Calculated properties

DFT-r2SCAN predicts that AgGaTe2 [I-42d, No. 122] (uniaxial strain ε = -2.25% along [110]) has a volume of 30.5 Å³/atom. In the lab, unstrained AgGaTe2 (I-42d) shows a volume of 29.51 Å³/atom (diffraction).

MACE-MPA-0 (machine-learned potential) gives RbAlBr6 [P1, No. 1] a volume of 43.7 Å³/atom.

B3LYP predicts that Mg6SnPbNF [F-43m, No. 216] has a volume of 17.9 Å³/atom.

GAM predicts that In5As4Sb [R3m, No. 160] has a volume of 32.5 Å³/atom.

DFT-r2SCAN predicts that delafossite YCuO2 [R-3m, No. 166] has a volume of 15.3 Å³/atom.

rev-vdW-DF2 gives 2H-MoTe2 [P63/mmc] (+1.5% uniaxial strain along [1-100]) a volume of 25.9 Å³/atom. Experimentally, unstrained MoTe2 (P63/mmc) has a volume of 24.96 Å³/atom (diffraction).

DFT-r2SCAN gives Ti5W [P4/mmm] a volume of 17.0 Å³/atom.

HISS gives CaYIr4 [F-43m, No. 216] a volume of 17.5 Å³/atom.

DFT-r2SCAN predicts that RuPt2Au [P4/mmm, No. 123] has a volume of 15.4 Å³/atom.

DFT-r2SCAN predicts that MnCr2Se4 [P-1] (remark: doubtful) has a volume of 20.3 Å³/atom.

PET-OMAD-S (machine-learned potential) gives GaAl3P3As [Pm] a volume of 21.0 Å³/atom.

DFT-r2SCAN gives FeCu5Pt2 [I4/mmm, No. 139] (remark: not the ground state) a volume of 12.7 Å³/atom.